DFT-PBEsol gives hexagonal ordered Ba0.5Sr0.5Cd5 [P6/mmm, No. 191] a volume of 25 Å³ per atom.
Stillinger-Weber (force field) gives rhombohedral ordered CdS0.8Te0.2 [R3m, No. 160] (-0.75% uniaxial deformation along [0001]) a volume of 26 Å³ per atom.
GFN1-xTB (tight binding) predicts that lonsdaleite Ge has a volume of 24 Å³ per atom. As measured, Ge (Fd-3m) has a volume of 22.63 Å³/atom (298 K, diffraction).
PBE+U predicts that rhombohedral lithium bismuth iron oxide Li4BiFe3O8 [R-3m, No. 166] has a volume of 11 Å³ per atom.
SevenNet-0 (machine-learned potential) predicts that cubic magnesium copper oxide Mg3CuO4 [Pm-3m, No. 221] has a volume of 10 Å³ per atom.
DFT-PBE predicts that monoclinic GeSi2 [C2/m, No. 12] has a volume of 22 Å³ per atom.
vdW-DF2 gives beta-quartz SiO2 a volume of 14 Å³ per atom. Experimentally, it has a volume of 13.23 Å³/atom (diffraction).
DFT-PBE gives monoclinic hafnium zirconium oxide HfZr2O6 [C2, No. 5] (-2% uniaxial deformation along [001]) a volume of 25 Å³ per atom.